| Formula | Space group | System | Method | Remark | Result | experiment |
|---|---|---|---|---|---|---|
| CoPdNi2In | P3m1 | - | mBEEF | - | calculated bandgap energy 0.00 eV | - |
| ScIrRhGa | I-4m2 | - | r2SCAN | - | DOS within ~0.4 eV of E_F 0.230 states/eV per atom | - |
| Cu2Hg2In2Te3S3 | P1 | - | r²SCAN+D4 | - | mean atomic volume 26.8 Å^3/atom | - |
| HgHCl | P1 | - | LDA | - | conduction-band effective mass 0.53 m_e | - |
| Pt3In2S2 | R-3m | fixed Rh3In2S2 cell | HSE06 | - | calculated bandgap energy 0.00 eV | - |
| KBO2 | I-42d | - | PBEsol | - | formation energy -2.15 eV per atom | KBO2 (R-3c): formation enthalpy -981.6 kJ/mol, or -2.543 eV/atom (298.15 K) |
| RhPdO2 | R-3m | -2% uniaxial strain along [11-20] | r2SCAN | without LO-TO splitting | highest Γ-point phonon frequency 675 cm-1 | unstrained RhPdO2 (delafossite, R-3m): highest zone-centre phonon 664 cm⁻¹ (A1g, highest of Raman-active modes only, Raman scattering) |
| VMo | Pm-3m | - | RPA@r²SCAN | - | formation energy -0.10 eV per atom | - |
| 2H-CuAlO2 | - | (11-20) biaxial strain, ε = -3.6% | r²SCAN+D3(BJ)-ATM | - | mean atomic volume 9.3 Å^3/atom | unstrained CuAlO2 (P63/mmc): volume 9.99 Å³/atom (diffraction) |
| CoPtSi | F-43m | - | RPA@r²SCAN | - | formation energy -0.41 eV per atom | - |
| Nb8Ag | I4/mmm | +1% biaxial strain in (001), no Poisson relaxation | PBEsol | - | DOS within ~0.2 eV of E_F 0.978 states/eV per atom; E_strained − E_unstrained 4.301 meV atom⁻¹; average in-plane normal stress (+ tensile, − compressive) 3.754 GPa | - |
| Rb2CdBr4 | I4/mmm | - | PBEsol | - | formation energy -1.49 eV per atom | - |
| LaYFe2Ge2Si4 | Amm2 | - | PBEsol | - | bulk modulus K 121 GPa | - |
| TiSn3S6Te2 | P3m1 | - | LDA | - | formation energy -0.58 eV per atom | - |
| MoTi2Al | Fm-3m | on the lattice of MoMn2Al | MS2 | - | DOS within ~0.2 eV of E_F 0.652 states/eV per atom; average Fermi velocity 3.397 10⁵ m/s | - |
| Mg2CdS2Se | Cmc21 | - | AM05 | - | formation energy -1.06 eV per atom | - |